Calculated properties

compound	symmetry	case	method	remark	result	experiment
Ir-Pt compound IrPt4	I4/m	(001) surface plane, 5.9-Å-thick slab	LDA	doubtful: it includes the strain energy of another functional's geometry	surface energy 2.86 J/m2	-
molybdenum nitride (MoN)	P6_3/mmc	point defect V_Mo^{0} (site 2 of 2), 32-atom supercell	PBEsol	-	DOS near EF (about ±0.4 eV) 0.401 states/eV per atom	-
Ag3Cu3Sn2	Pmm2	Au substituting for Ag (site 1 of 2), 16.7% Au	PBEsol	-	DOS near EF (about ±0.4 eV) 0.278 states/eV per atom	-
cubic AlP(110)	-	5.8-Å-thick slab	r²SCAN	-	ionisation energy 5.77 eV	-
beta-ZrNCl	-	2D sheet, 3-layer slab	LDA	-	cleavage energy 0.15 J/m2	-
Ni2CuSn	Ama2	-	revPBE	-	DOS near EF (about ±0.2 eV) 0.581 states/eV per atom	-
potassium yttrium copper sulfide (KY2CuS4)	Cmcm	-	r²SCAN+D3(BJ)-ATM	-	enthalpy of formation -2.02 eV per atom	-
tantalum tungsten silicide (TaW3Si8)	Cmmm	point defect Sn_Si (next to 5 Si, 1 Ta and 4 W), substitution level 1/24	PBEsol	-	length of lattice vector a 4.579 Å; cell length b 7.950 Å; lattice constant c 9.147 Å; average bond length at the dopant site (10 nearest neighbors) 2.712 Å; ΔV/V (per-atom volumes) 1.855 %	-
Janus SnSSe	-	point defect Br_S, substitution level 1/9	LDA	doubtful: it includes the strain energy of another functional's geometry	energy of substitution -0.39 eV	-
B2 MgTl	Pm-3m	point defect Sn_Tl, 6.25% Sn doping	PBEsol	-	length of lattice vector a 3.613 Å; average bond length at the dopant site (8 nearest neighbors) 3.127 Å; ΔV/V (per-atom volumes) -0.262 %	-
silver tantalum oxide (AgTaO3)	R-3c	(11-20) surface plane, 10.9-Å-thick slab	PBEsol	-	ionisation energy 5.68 eV	-
platinum nickel germanide (PtNiGe2)	Pmn2_1	(010) surface plane, 11.2-Å-thick slab	r²SCAN	-	DOS near EF (about ±0.2 eV) 0.362 states/eV per atom	-
iridium palladium silicide (IrPdSi2)	Pmm2	-	r²SCAN	-	length of lattice vector a 2.989 Å; cell length b 3.631 Å; lattice constant c 15.30 Å	-
FeSi-type RuSi	-	point defect V_Ru^{0}, 32-atom supercell	PBE0	-	computed widest band gap in the vicinity of the Fermi level 0.748 eV; computed HOMO-LUMO energy gap ΔEHL 0.000 eV	undoped RuSi (P213): band gap 0.26 eV (electrical transport)
indium aluminum gallium phosphide (InAlGa2P4)	Cm	(010) surface plane, 9.9-Å-thick slab	r²SCAN	-	ionisation energy 5.69 eV	-
Y2Al2GeSi	Amm2	(010) surface, 4.0 Å film	PBE	-	vacuum work function 3.31 eV	-
L11 NiCu	-	-	PET-OMat-S (machine-learned potential)	-	enthalpy of formation 0.01 eV per atom	-
Al2In2AsSb3	Amm2	-	PBEsol	-	highest Gamma-point phonon wavenumber of the calculated cell 315.2 cm-1; energy of mixing ΔE_mix (reference states: Al4AsSb3 and In4AsSb3, both in space group Amm2) 7.055 meV atom⁻¹	-
L12 LaSn3	-	-	r²SCAN	-	DOS near EF (about ±0.4 eV) 0.533 states/eV per atom	-
iridium cobalt silicide (IrCoSi2)	P2_1	(001) surface plane, 4.6-Å-thick slab	PBE	doubtful: the k-mesh, or the interpolation on it, may be too coarse	vacuum work function 4.75 eV	-
CdMg3O4	Amm2	-	PBEsol	-	electron band mass 0.30 mₑ	-
γ-GaSe	R3m	sheet, 1 layer	vdW-DF	-	E_vac − E_CBM 3.77 eV	GaSe (phase not stated): electron affinity 3.35 eV
titanium iridium oxide (TiIrO4)	Cmmm	point defect V_O^{0} (next to 1 Ir and 2 Ti), supercell size: 24 atoms, reference: pure elements	PBE	-	formation enthalpy 3.54 eV	-
magnesium zinc selenide (MgZnSe2)	R3m	(11-20) surface plane, 4.1-Å-thick slab	PBEsol+D3	-	computed minimum direct band gap 2.945 eV	-